Crystal, Symmetry, System, Method, Remark, Result, lab value
AcLaS4, Cm, "(010) surface, 10.3 Å film", HISS+SOC, -, computed band gap E_g 3.40 eV, -
Ti6Fe2Co3Ir, "I4mm, No. 107", -, GGA-PBEsol, -, "near-Fermi-level density of states (DOS, window half-width ≈ 0.4 eV) 0.896 states/eV per atom; near-E_F spin polarization 22.43 %; highest spin moment of any atom 1.022 μ_B; ΔE_mix vs. P4/mmm Ti3FeIr2 and P4/mmm Ti3FeCo2 -5.558 meV atom⁻¹", -
Ti2VC2, C2/m, -, r²SCAN, -, lattice constant a 9.588 Å; lattice parameter b 4.345 Å; c 5.954 Å, -
NbTi3O8, "Cm, No. 8", "P replacing O (P_O) (site 3 of 8), sublattice concentration 1/24", HSE12s, -, "near-Fermi-level density of states (DOS, window half-width ≈ 0.4 eV) 0.249 states/eV per atom", -
Ca4IrO6, "R-3c, No. 167", -, GGA-PBEsol, -, highest spin moment of any atom 0.478 μ_B, "ordered moment 0.42 μB (for Ir, 4 K, neutron powder diffraction)"
GaAl3N3P, "Amm2, No. 38", "neutral P vacancy (V_P), simulation box of 64 atoms", r2SCAN+D3(BJ), -, computed electronic gap between occupied and empty levels 0.141 eV, -
TaW5Mo, "Fmm2, No. 42", "(100) slab, t_film = 7.9 Å", BEEF-vdW, -, work function 4.40 eV, -
MgHg2SeTe2, "Cm, No. 8", "(010) slab, t_film = 4.5 Å", HSE, -, γ_surf 0.15 J m⁻², -
Sc2CoSi2, "C2/m, No. 12", "Bi replacing Si (Bi_Si) (next to 1 Co, 7 Sc and 1 Si), doped with 12.5% bismuth", r²SCAN, -, "lattice constant a 9.957 Å; lattice parameter b 3.978 Å; c 9.615 Å; ⟨d_NN⟩ (dopant site, 9-fold coordination) 2.882 Å; volumetric strain based on volume per atom 4.106 %", -
Sc5CoAg4, P4/mmm, "(110) surface, 4.6 Å film", PBEsol+SOC, doubtful, magnetic moment 0.00 Bohr magnetons per atom, -
La2CoAlO6, "R-3, No. 148", "(11-20) slab, t_film = 5.4 Å", EV93, doubtful, E_vac − E_CBM 4.03 eV, -
SrRu2Ge2, I4/mmm, -, SOGGA, -, mean atomic volume 18.5 Å³/atom, -
Hf2Mn3Ga, "R-3m, No. 166", -, GGA-PBEsol, -, "near-Fermi-level density of states (DOS, window half-width ≈ 0.4 eV) 1.111 states/eV per atom", -
Zr3FeCo2Ga3, "P-62m, No. 189", -, GGA-PBEsol, -, mean atomic volume 15.1 Å³/atom, -
BaMn2Bi2, "I4/mmm, No. 139", "(101) slab, t_film = 8.6 Å", SevenNet-0 (machine-learned potential), not the ground state, γ_surf 0.43 J m⁻², -
PtCu3, Pm-3m, "Mg substituting for Pt, 1 in 8", GGA-PBEsol, -, energy of substitution 0.07 eV, -
Hf3Pd2In3, "P-62m, No. 189", -, r²SCAN, -, computed band gap E_g 0.00 eV, -
Ga3Al3P4As2, P-4m2, "Hg substituting for Ga (next to 4 As), 1 in 12", DFT-LDA, doubtful: it includes the strain energy of another functional's geometry, energy of substitution 1.55 eV, -
Na2LiRhH6, Fm-3m, "(110) surface, 10.2 Å film", WC, -, computed band gap E_g 2.75 eV, -
LaPdIn4Ga2, "P4/mmm, No. 123", "Cd replacing In (Cd_In), sublattice concentration 1/16", HSE, -, energy of substitution 0.00 eV, -
Ge8SeS3Te4, -, atomically thin sheet, DFT-LDA, doubtful, E_vac − E_CBM 3.77 eV, -
Ba4PbTe5, I4/mmm, -, HSE, -, computed band gap E_g 1.98 eV, -
Sr2V2O7, "C2/m, No. 12", "(110) slab, t_film = 5.9 Å", LDA+U, -, E_vac − E_CBM 2.68 eV, -
Ca3S5O, "Imm2, No. 44", -, HSE, -, ΔE_f -1.50 eV per atom, -